Simulation summary

Q: What does DD-r²SCANH give for RbK₂BiI₆ (space group R3)?
A: The calculated widest gap near the Fermi level is 5.022 eV and the calculated gap between filled and empty levels is 5.022 eV.

Q: What does HSE12 give for a neutral Se vacancy in a sheet of PtPd2Te3Se3 (36-atom cell)?
A: The calculated widest gap near the Fermi level is 0.648 eV and the calculated gap between filled and empty levels is 0.648 eV.

Q: What does DFT-LDA give for TiOsRuSi (space group F4̄3m) (remark: doubtful: the k-points may have missed a band edge, or a crossing of bands)?
A: The calculated widest gap near the Fermi level is 0.201 eV and the calculated gap between filled and empty levels is 0.201 eV.

Q: What does hybrid DFT (HSE06) give for a Pb dopant on an In site (Pb_In) (site 2 of 2) in In₂Ga₄BP₇ (space group Cm) (sublattice concentration 1/4)?
A: The calculated widest gap near the Fermi level is 0.905 eV and the calculated gap between filled and empty levels is 0.000 eV.

Task: estimate the hybrid DFT (HSE06) result for a Te dopant on an O site (Te_O) in ZnO (sublattice concentration 1/24).
Answer: calculated widest gap near the Fermi level 1.813 eV and calculated gap between filled and empty levels 1.813 eV
When undoped ZnO (P63mc) is measured, the band gap is 3.2 eV (bulk).

Q: What does r²SCANh give for the neutral S self-interstitial (Sᵢ) in KAgCdS₂ (space group P2/c) (30 atoms per supercell)?
A: The calculated widest gap near the Fermi level is 2.961 eV and the calculated gap between filled and empty levels is 2.961 eV.
Experiment gives undoped KAgCdS2 (alloy, P-3m1) a band gap of 1.92 eV (diffuse reflectance).

Q: What does hybrid DFT (HSE06) give for HgCN2 (space group P21/c)?
A: The calculated widest gap near the Fermi level is 3.245 eV and the calculated gap between filled and empty levels is 3.245 eV.

Q: What does DFT (r2SCAN) give for neutral interstitial Li (Liᵢ) in CsAgPbF₆ (space group P312) (27 atoms per supercell) (remark: doubtful)?
A: The calculated widest gap near the Fermi level is 1.585 eV.

Q: What does DFT (r2SCAN) give for neutral interstitial H (Hᵢ) in zinc blende BePo (space group F4̄3m) (32 atoms per supercell)?
A: The calculated widest gap near the Fermi level is 1.238 eV and the calculated gap between filled and empty levels is 1.238 eV.

Task: estimate the hybrid DFT (HSE06) result for an Y dopant on a Ba site (Y_Ba) in BaCrS₂ (space group P4/nmm) (sublattice concentration 1/8).
Answer: calculated widest gap near the Fermi level 1.130 eV, calculated gap between filled and empty levels 0.000 eV, net spin moment of the cell 1 μB and largest spin moment on one atom 3.903 μB

Task: estimate the DFT (PBEsol) result for an Ir dopant on a Ta site (Ir_Ta) in B-Ta₂O₅ (space group C2/c) (sublattice concentration 1/8) (remark: doubtful).
Answer: calculated widest gap near the Fermi level 1.503 eV
When undoped Ta2O5 (phase not stated) is measured, the band gap is 3.85 eV (crystalline).

Task: estimate the rVV10 result for a Ge dopant on a Si site (Ge_Si) in CdI2-type SiS₂ (sublattice concentration 1/9).
Answer: calculated widest gap near the Fermi level 1.062 eV and calculated gap between filled and empty levels 1.062 eV